1. ordered W<sub>0.75</sub>Mo<sub>0.25</sub>S<sub>1.5</sub>Te<sub>0.5</sub> (Pm), +1.5% biaxial strain in the (001) plane: PBE0@PBE theoretical energy band gap 1.73 eV
2. ordered Si<sub>0.5</sub>Ge<sub>0.5</sub>O<sub>2</sub> (Cmmm): GGA-PBE cell volume per atom 8.9 A^3/atom
3. ordered Cd<sub>0.25</sub>Zn<sub>0.75</sub>Te (Amm2): PBE+D3 cell volume per atom 30.0 A^3/atom
4. ZrPtSe<sub>4</sub> (P-3m1): PBE+D3(BJ) density of states within about 0.2 eV of the Fermi energy 0.175 states/eV per atom, Drude plasma energy ħω_p averaged over directions 1.565 eV, Drude plasma frequency for light polarized in the basal plane 1.654 eV, ω<sub>p</sub> ∥ c 1.371 eV, mean ρ<sub>0</sub> × λ over crystal directions 67.41 10⁻¹⁶ Ω m², resistivity–mean free path product in the basal plane 57.04 10⁻¹⁶ Ω m²
5. Pb<sub>2</sub>Ge (Fm-3m): GGA-PBEsol E<sub>form</sub> 0.14 eV per atom
6. TiMoN<sub>2</sub> (P-3m1): GGA-PBE E<sub>form</sub> -0.99 eV per atom
7. VS2, sheet, +3% uniaxial strain in its plane, at right angles to a shortest lattice vector, other dimensions held: LDA electron work function 6.17 eV
8. Pb<sub>6</sub>OTe<sub>5</sub> (C2/m): GGA-PBEsol theoretical minimum direct energy gap 0.588 eV
9. Cu6SnSb (Pmm2), +3% uniaxial strain along [001]: GGA-PBE cell volume per atom 15.0 A^3/atom
10. PbWO<sub>5</sub> (Pm): MACE-MPA-0 (machine-learned potential) cell volume per atom 14.5 A^3/atom
11. FeNiB<sub>2</sub> (Pmc2<sub>1</sub>), +0.75% biaxial strain in the (001) plane: revPBE (remark: doubtful) density of states within about 0.2 eV of the Fermi energy 0.192 states/eV per atom
12. InBN<sub>2</sub> (R-3m): PW91 theoretical energy band gap 0.39 eV
13. ordered Ga<sub>0.5</sub>Al<sub>0.5</sub>P (P3m1), -1.5% uniaxial strain along [11-20]: PBE+D3 effective mass of electrons 0.37 m0
14. ordered In<sub>0.25</sub>Al<sub>0.75</sub>P (Pm), at 1.5 GPa: HSE06@PBE theoretical energy band gap 2.25 eV
15. TaVMoO8 (Cm), +2% uniaxial strain along [001], other dimensions held: r²SCAN effective mass of electrons 1.31 m0
16. LuBa<sub>2</sub>Cu<sub>3</sub>O<sub>6</sub> (P4/mmm), +2.4% uniaxial strain along [001], other dimensions held: GGA-PBE energy difference ΔE with respect to the unstrained lattice 2.399 meV atom⁻¹, longitudinal stress in uniaxial tension (+) or compression (−) 2.327 GPa
17. AgInSSe (Cc), on the lattice of AgGaSSe: PBEsol0 theoretical energy band gap 2.12 eV
18. ZnPtF<sub>6</sub> (R-3): GGA-PBEsol a 4.989 Å, lattice parameter c 13.73 Å, mass density 6.304 g/cm³, ⟨d<sub>NN</sub>⟩ 1.952 Å, shortest Zn–X distance (X in the first shell) 2.022 Å, first-shell Zn bond distance (max.) 2.022 Å [experiment: a = 4.98, c = 13.82 Å (diffraction), density = 6.31 g/cm³ (LiSbF6 type, powder)]
19. AlN, +3.6% uniaxial strain along [11-20], other dimensions held: PET-OMat-S+D3(BJ) (machine-learned potential) energy difference ΔE with respect to the unstrained lattice 15.38 meV atom⁻¹, longitudinal stress in uniaxial tension (+) or compression (−) 12.70 GPa
20. Mn2Ni2N (Cmmm): GGA-PBEsol mass density 7.857 g/cm³, ⟨d<sub>NN</sub>⟩ 1.901 Å, a 5.965 Å, cell parameter along the b axis 6.290 Å, lattice parameter c 2.718 Å, avg. 1NN shell distance (Ni site) 1.904 Å
21. GeSSe, 2D slab: r²SCAN (remark: doubtful) electron affinity 5.53 eV
22. MgGdIr<sub>4</sub> (F-43m): PET-OMat-S (machine-learned potential) bulk modulus B<sub>0</sub> 195 GPa
23. Ga<sub>2</sub>AlPAs<sub>2</sub> (Cm): GGA-PBEsol shortest Ga–X distance (X in the first shell) 2.358 Å, first-shell Ga bond distance (max.) 2.453 Å
24. PtAl2 (I4/mmm): LDA cell volume per atom 14.7 A^3/atom [experiment: PtAl2 (Fm-3m): volume = 17.20 Å³/atom (diffraction)]